We ran PBEsol on rhombohedral ordered GaAs₀.₆Sb₀.₄ (R3m) (biaxially strained by -1% in the (0001) plane) and found that its calculated energy band gap is 0.00 eV. As measured, GaAs0.6Sb0.4 (alloy, F-43m) has a band gap of 0.95 eV (298 K, E0 transition; flash-evaporated films and bulk samples, optical measurement).
When tetragonal Sc₂PbTe₄ (I4̄m2) (at a pressure of 3 GPa) is calculated with PBEsol, the average volume per atom is 29.1 Å3/atom.
We ran rSCAN on hexagonal Ag₃Li (P6₃/mmc) (remark: doubtful: it includes the strain energy of another functional's geometry) and found that its formation energy from the elements is -0.12 eV/atom.
When 1T-PtTe₂ is calculated with rev-vdW-DF2, the average volume per atom is 25.1 Å3/atom. As measured, it has a volume of 24.43 Å³/atom (diffraction).
When monoclinic Bi₂RbCsF₈ (P2/m) is calculated with PBEsol (remark: doubtful), the hole eff. mass (directional harmonic avg.) is 2.025 m_0.
When monoclinic Y₂La₄O₉ (C2/m) (biaxially strained by -2.25% in the (001) plane) is calculated with r2SCAN, the average volume per atom is 14.9 Å3/atom.
When monoclinic FeNi (C2/m) (-1.5% [010] uniaxial strain) is calculated with PBE, the total magnetic moment per atom is 1.62 μB/atom. In experiments on unstrained Fe0.5Ni0.5 (alloy, Fm-3m), the saturation moment per atom is 1.56 μB (single crystal, 300 K, disordered, volume magnetization).
When rutile SnO2 (P42/mnm) is calculated with LAK, the calculated energy band gap is 1.93 eV. In the lab, it shows a band gap of 3.6 eV (n-type).
We ran LDA (VWN) on wurtzite ZnSe (P6₃mc) and found that its calculated direct band gap is 1.105 eV. As measured, it has a band gap of 2.8 eV (wurtzite, 0 K, direct).
We ran PBE on Nb8Cr2Sn3Si3 (Fmm2) and found that its average volume per atom is 17.3 Å3/atom.
We ran r2SCAN on orthorhombic TiSO₅ (Pnma) (remark: doubtful) and found that its hole eff. mass (directional harmonic avg.) is 1.541 m_0.
We ran PBEsol on monoclinic MoVTaO₈ (Cm) (biaxially strained by -3% in the (100) plane) and found that its average volume per atom is 12.7 Å3/atom.
When hexagonal ordered Si₀.₅Sn₀.₅ (P6₃mc) is calculated with r2SCAN+rVV10, the formation energy from the elements is 0.17 eV/atom.
When tetragonal NbTiN₂ (P4/mmm) is calculated with SCAN, the average DOS within approximately ±0.2 eV of the Fermi level is 0.419 states/eV per atom and the average electron speed at the Fermi level is 8.609 10⁵ m/s.
We ran r2SCAN on tetragonal TlCu₂Te₂ (I4/mmm) and found that its average DOS within approximately ±0.2 eV of the Fermi level is 0.322 states/eV per atom.
When monoclinic ordered Sn₀.₂₅Si₀.₇₅ (C2/m) is calculated with PBE, the ρ is 3.549 g cm⁻³, the avg. NN distance rNN is 2.442 Å, the unit-cell parameter a is 15.23 Å, the unit-cell edge length b is 3.970 Å, the lattice parameter c is 7.085 Å and the conventional unit cell angle β is 117.6 degrees.
We ran PBE on beta-cristobalite SiO₂ (I4̄2d) and found that its lowest optical phonon frequency at Γ (imaginary shown as negative) is 123.5 cm-1 and its direction-averaged optical dielectric constant is 2.199. Measurements on SiO2 (α-quartz, P3121) find an electronic permittivity of 2.4.
When cubic Co₂Hf (Fd3̄m) (biaxially strained by -1% in the (001) plane) is calculated with AM05, the average DOS within approximately ±0.2 eV of the Fermi level is 1.333 states/eV per atom, the spin polarisation near the Fermi level is -0.65 % and the highest spin magnetic moment among all atomic sites is 0.250 μB.
When orthorhombic ordered Pd₂Ge₀.₇₅Si₀.₂₅ (Pmm2) (at a pressure of 8 GPa) is calculated with r2SCAN, the unit-cell parameter a is 4.286 Å, the unit-cell edge length b is 5.517 Å, the lattice parameter c is 7.183 Å, the ρ is 10.73 g cm⁻³, the avg. NN distance rNN is 2.503 Å and the distance from palladium to the closest atom in its first coordination shell is 2.385 Å.
We ran PBEsol on Ti₂CGe MAX phase (P6₃/mmc) (-0.75% [0001] uniaxial strain) and found that its ⟨ε⊥⟩ is 0.203 %.
We ran SCAN on rhombohedral PbSi₃ (R3m) and found that its average volume per atom is 24.1 Å3/atom.
We ran LDA on hexagonal MoTiGe₂ (P6̄m2) (biaxially strained by +1.6% in the (0001) plane) and found that its average volume per atom is 15.4 Å3/atom.
We ran PW91 on PtPdNi2Si4 (Pm) (+2% biaxial strain in the (010) plane) and found that its average volume per atom is 14.0 Å3/atom.
We ran PBE on trigonal Al₅Ag₂Co (P3̄m1) (+0.8% [0001] uniaxial strain) and found that its average DOS within approximately ±0.2 eV of the Fermi level is 0.438 states/eV per atom, its spin polarisation near the Fermi level is -3.50 %, its highest spin magnetic moment among all atomic sites is 0.666 μB, its energy difference ΔE with respect to the unstrained lattice is 0.423 meV atom⁻¹ and its applied uniaxial stress (σ > 0 for tension) is 1.035 GPa.
When monoclinic AgLaSTe (P2₁/c) (biaxially strained by +0.8% in the (010) plane) is calculated with LAK, the calculated direct band gap is 1.110 eV.
When CrBr2 (C2/m) (at 6 GPa) is calculated with rVV10 (remark: not the ground state; without LO-TO splitting), the highest optical phonon frequency at Γ is 265 cm-1.
We ran r2SCAN+D3(BJ) on orthorhombic Sb₂Se₃ (Pnma) (biaxially strained by +2.25% in the (100) plane) and found that its conduction-band effective mass is 0.32 m_0. Experiment gives unstrained Sb2Se3 (Pnma) an electron mass of 2.2 m_e.
When HP3-SiS₂ is calculated with LDA, the average volume per atom is 20.8 Å3/atom. In the lab, SiS2 (I-42d) shows a volume of 21.34 Å³/atom (diffraction).
We ran PBEsol on a freestanding sheet of ordered W₀.₅Mo₀.₅S₂ and found that its ionization energy is 5.67 eV.
When Pd4Al3Si (R3) is calculated with r2SCAN, the average DOS within approximately ±0.2 eV of the Fermi level is 0.195 states/eV per atom.
We ran PBEsol on rhombohedral Al₄CuNi₃ (R3̄m) (biaxially strained by -2% in the (0001) plane) and found that its average volume per atom is 11.6 Å3/atom.
When orthorhombic Al₂Sc₂YN₅ (Imm2) is calculated with r2SCAN+rVV10+SOC, the average volume per atom is 10.9 Å3/atom.